{"formula": "PdO", "sg": "Fm-3m", "xc": "r2SCAN meta-GGA", "atomic volume [Å3/atom]": 11.5, "expt.": "PdO (P42/mmc): volume 12.23 Å³/atom (diffraction)"}
{"formula": "KCu2SbSe4", "sg": "I-42m", "xc": "r2SCAN+rVV10", "atomic volume [Å3/atom]": 25.7}
{"formula": "Ga4Ni2Co3Ge2", "sg": "Immm", "xc": "r2SCAN meta-GGA", "atomic volume [Å3/atom]": 12.7}
{"formula": "PtPd3As8", "sg": "P21", "xc": "r2SCAN+rVV10", "atomic volume [Å3/atom]": 18.3}